Computed values

* Li₂ScSe₄Y (P2/m), neutral lithium monovacancy (V_Li) (site 1 of 2), 32-site supercell: SCAN+rVV10 calculated widest DOS gap near the Fermi level EF 1.730 eV, calculated energy of the lowest unoccupied state relative to the highest occupied state 0.000 eV
* palmierite-type Ba₃Nb₂O₈, hafnium-for-barium substitution (Hf_Ba) (4-fold site), substituted fraction x = 1/6: LDA (remark: doubtful: the moment doesn't fit the electron count, so bands are partly filled on this k-mesh) calculated widest DOS gap near the Fermi level EF 2.919 eV, calculated energy of the lowest unoccupied state relative to the highest occupied state 0.000 eV
* CuPtF6 (P-1), Sb substituting for Cu (site 1 of 2), 1 in 6: r2SCAN calculated widest DOS gap near the Fermi level EF 0.659 eV, calculated energy of the lowest unoccupied state relative to the highest occupied state 0.000 eV
* Al₂Ga₁₁MgN₄P₁₀ (P1): MS2 calculated widest DOS gap near the Fermi level EF 0.842 eV, calculated energy of the lowest unoccupied state relative to the highest occupied state 0.000 eV
* γ-indium monoselenide, tantalum-for-selenium substitution (Ta_Se) (site 2 of 2), substituted fraction x = 1/14: PBEsol+SOC calculated widest DOS gap near the Fermi level EF 0.538 eV, calculated energy of the lowest unoccupied state relative to the highest occupied state 0.000 eV [measured: undoped InSe (layered bulk crystal, polytype not specified, R3m): band gap 1.35 eV (optical transmission)]
* Al₂CaSe₄ (Cccm), indium-for-aluminum substitution (In_Al), substituted fraction x = 1/12: DD-r2SCANH calculated widest DOS gap near the Fermi level EF 4.238 eV, calculated energy of the lowest unoccupied state relative to the highest occupied state 4.238 eV
* orthorhombic lanthanum tantalate: DD-r2SCANH calculated widest DOS gap near the Fermi level EF 5.835 eV, calculated energy of the lowest unoccupied state relative to the highest occupied state 5.835 eV
* SrLa2RuO6 (R-3), neutral Sr-on-La antisite, 30-atom cell: GW (G₀W₀@r2SCAN) (remark: doubtful) calculated widest DOS gap near the Fermi level EF 1.919 eV, calculated energy of the lowest unoccupied state relative to the highest occupied state 1.341 eV
* iron vanadate (Imma): HSE06 calculated widest DOS gap near the Fermi level EF 2.958 eV, calculated energy of the lowest unoccupied state relative to the highest occupied state 2.958 eV, highest spin moment of any atom 4.182 μ_B [measured: FeVO4 (P-1): optical gap 2.1 eV, ordered moment 4.51 μB (for Fe, the largest of three sites, along the ellipse's major axis, at 2 K, by neutron diffraction)]
* HfO₈SnZn₄ (P2/m): r2SCAN calculated widest DOS gap near the Fermi level EF 2.261 eV, calculated energy of the lowest unoccupied state relative to the highest occupied state 2.261 eV
* MgO₄Sn₃, two-dimensional (2D) nanosheet: SCAN+rVV10 calculated widest DOS gap near the Fermi level EF 2.546 eV, calculated energy of the lowest unoccupied state relative to the highest occupied state 2.546 eV
* Mo₃S₁₀Ta₂, two-dimensional (2D) nanosheet: HISS+SOC calculated widest DOS gap near the Fermi level EF 1.274 eV, calculated energy of the lowest unoccupied state relative to the highest occupied state 0.000 eV
* RbAuHgS2 (P-1), N substituting for S, 1 in 12: HISS (remark: doubtful) calculated widest DOS gap near the Fermi level EF 1.717 eV
* chalcopyrite silver aluminum selenide, cobalt-for-aluminum substitution (Co_Al), substituted fraction x = 1/8: HSE06 (remark: doubtful: the moment doesn't fit the electron count, so bands are partly filled on this k-mesh) calculated widest DOS gap near the Fermi level EF 2.200 eV, calculated energy of the lowest unoccupied state relative to the highest occupied state 0.000 eV, net spin magnetic moment per cell 3.767 μ_B, highest spin moment of any atom 2.541 μ_B [measured: undoped AgAlSe2 (I-42d): band gap 2.55 eV]
* Ge₂Si₁₃Sn (P-42m): B1WC calculated widest DOS gap near the Fermi level EF 0.984 eV, calculated energy of the lowest unoccupied state relative to the highest occupied state 0.984 eV
* CuKS (P6₃/mmc), neutral copper interstitial (Cuᵢ), 24-site supercell: HISS (remark: doubtful) calculated widest DOS gap near the Fermi level EF 1.097 eV
* Ga6Al2As7Sb (Pmm2), N substituting for As (site 3 of 4), 1 in 14: r2SCAN calculated widest DOS gap near the Fermi level EF 0.494 eV, calculated energy of the lowest unoccupied state relative to the highest occupied state 0.494 eV
* CdSSeZn (Pmm2), lithium-for-zinc substitution (Li_Zn) (site 2 of 3), substituted fraction x = 1/6: r2SCAN calculated widest DOS gap near the Fermi level EF 1.656 eV, calculated energy of the lowest unoccupied state relative to the highest occupied state 0.000 eV [measured: Cd0.5Zn0.5S0.5Se0.5 (wurtzite, P63mc): band gap 2.45 eV (film, 300 K, optical transmission)]
* Zn5Se3Te2 (R3m), neutral Zn vacancy (site 5 of 5), 40-atom cell: PBEsol calculated widest DOS gap near the Fermi level EF 0.871 eV, calculated energy of the lowest unoccupied state relative to the highest occupied state 0.000 eV
* AgK₂Sb (Cmcm): LDA calculated widest DOS gap near the Fermi level EF 1.048 eV, calculated energy of the lowest unoccupied state relative to the highest occupied state 1.048 eV
* Nb₃O₁₀Ta (P1), neutral oxygen monovacancy (V_O) (site 9 of 10), 28-site supercell: r2SCAN+D3(BJ) calculated widest DOS gap near the Fermi level EF 1.654 eV, calculated energy of the lowest unoccupied state relative to the highest occupied state 0.755 eV
* Ba₄BiOP (I4mm), antimony-for-bismuth substitution (Sb_Bi), substituted fraction x = 1/5: HSE06 calculated widest DOS gap near the Fermi level EF 1.148 eV, calculated energy of the lowest unoccupied state relative to the highest occupied state 1.148 eV
* Ga3NP2 (I-4m2): HSE06 calculated widest DOS gap near the Fermi level EF 1.090 eV, calculated energy of the lowest unoccupied state relative to the highest occupied state 1.090 eV
* Hf₃O₈Zr (C2/m): DD-RSH-CAM calculated widest DOS gap near the Fermi level EF 6.779 eV, calculated energy of the lowest unoccupied state relative to the highest occupied state 6.779 eV
* HfSn3S4Se4 (P3m1), neutral Sn vacancy (site 1 of 3), 36-atom cell: HSE06+D3(BJ) calculated widest DOS gap near the Fermi level EF 1.412 eV, calculated energy of the lowest unoccupied state relative to the highest occupied state 1.412 eV
* FrMnSb (P4/nmm), phosphorus-for-antimony substitution (P_Sb), substituted fraction x = 1/8: HISS calculated widest DOS gap near the Fermi level EF 1.417 eV, calculated energy of the lowest unoccupied state relative to the highest occupied state 1.417 eV, net spin magnetic moment per cell 0.000 μ_B, highest spin moment of any atom 4.686 μ_B
* potassium hexafluoroiridate(IV) (P-3m1): HSE06 calculated widest DOS gap near the Fermi level EF 2.523 eV, calculated energy of the lowest unoccupied state relative to the highest occupied state 1.982 eV, highest spin moment of any atom 0.636 μ_B
* RbMgBi (P4/nmm), Sb substituting for Bi, 1 in 8: evGW0@PBEsol calculated widest DOS gap near the Fermi level EF 0.827 eV, calculated energy of the lowest unoccupied state relative to the highest occupied state 0.827 eV
* Ga₂RaSe₆Si (P1): r2SCAN calculated widest DOS gap near the Fermi level EF 2.775 eV, calculated energy of the lowest unoccupied state relative to the highest occupied state 2.775 eV
* AgCl₃K (C2/c), neutral silver monovacancy (V_Ag), 30-site supercell: PBEsol calculated widest DOS gap near the Fermi level EF 3.010 eV, calculated energy of the lowest unoccupied state relative to the highest occupied state 0.000 eV
* As₃GaIn₂ (P2₁), neutral antisite gallium on the indium sublattice (Ga_In) (site 2 of 2), 24-site supercell: HSE06 calculated widest DOS gap near the Fermi level EF 0.546 eV, calculated energy of the lowest unoccupied state relative to the highest occupied state 0.546 eV
* Ta4Ni5Sn5 (I-4): HSE06 calculated widest DOS gap near the Fermi level EF 0.606 eV, calculated energy of the lowest unoccupied state relative to the highest occupied state 0.606 eV